Computed values

Q: What does DFT-LDA give for D88 pentatitanium trisilicide?
A: The lattice constant a is 7.346 Å and the lattice constant c is 5.017 Å.
As measured, it has a = 7.465 Å (hexagonal).

Q: What does HSE give for hexagonal perovskite Ba5Ta4O15?
A: The lattice constant a is 5.785 Å and the lattice constant c is 11.854 Å.
In experiments on it, a = 5.79, c = 11.75 Å (Ba5Ta4O15 type).

Q: What does RPBE give for spinel LiTi2O4 (Fd-3m) (remark: the same as without the splitting, since it is a metal in RPBE)?
A: The highest phonon at Γ with LO-TO splitting is 606 cm⁻¹.

Task: estimate the vdW-DF2 result for Cs2MgGe3Se8 (No. 19).
Answer: volume 34.7 Å³/atom
Experimentally, it has a volume of 30.95 Å³/atom (293 K, diffraction).

Task: estimate the r²SCAN result for antifluorite K2O (Fm-3m).
Answer: lattice constant a 6.379 Å
In the lab, K2O (Fm-3m) shows a = 6.45 Å (anti-fluorite, 298 K).

Q: What does r²SCANh give for ReB4 (rhenium tetraboride) (No. 194)?
A: The elastic constant C33 is 1088 GPa, the elastic constant C44 is 204 GPa and the elastic constant C66 is 250 GPa.

Q: What does DFT-LDA give for Rh2Si (Pnma)?
A: The net moment is 0.00 μB/atom.

Q: What does HSE give for Na (Im-3m)?
A: The lattice constant a is 4.224 Å.
In the lab, it shows a = 4.291 Å (bcc).

Task: estimate the r²SCAN+D4 result for Cu2CdSiS4 (No. 31).
Answer: lattice constant a 7.579 Å, lattice constant b 6.411 Å and lattice constant c 6.216 Å
Experimentally, Cu2CdSiS4 (Pmn21) has a = 7.609, b = 6.481, c = 6.249 Å (single crystal, 296 K, single-crystal XRD, on the paper's own axes).

Q: What does PBE0 give for barite-type potassium chlorate(VII)?
A: The computed band gap is 8.69 eV.
As measured, it has a band gap of 6.0 eV (approximate value).

Q: What does BEEF-vdW give for BaV6O11 (No. 194)?
A: The volume is 11.1 Å³/atom.

Q: What does revPBE give for rock-salt BaSe (Fm-3m)?
A: The electronic permittivity is 5.06.
When it is measured, the electronic permittivity is 4.9 (rock-salt).

Q: What does revPBE give for CuB2O4 (copper(II) metaborate) (No. 122)?
A: The energy of formation is -1.74 eV/atom.

Task: estimate the SCAN result for half-Heusler TiPtSn (F-43m).
Answer: energy of formation -1.11 eV/atom

Task: estimate the r²SCAN+rVV10 result for corundum-type chromic oxide.
Answer: lattice constant a 4.931 Å and lattice constant c 13.609 Å
When it is measured, a = 4.95, c = 13.61 Å (D5_1 type (corundum)).

Task: estimate the MS2 result for K2Si2O5 (dipotassium disilicate) (No. 9).
Answer: computed least direct gap 4.84 eV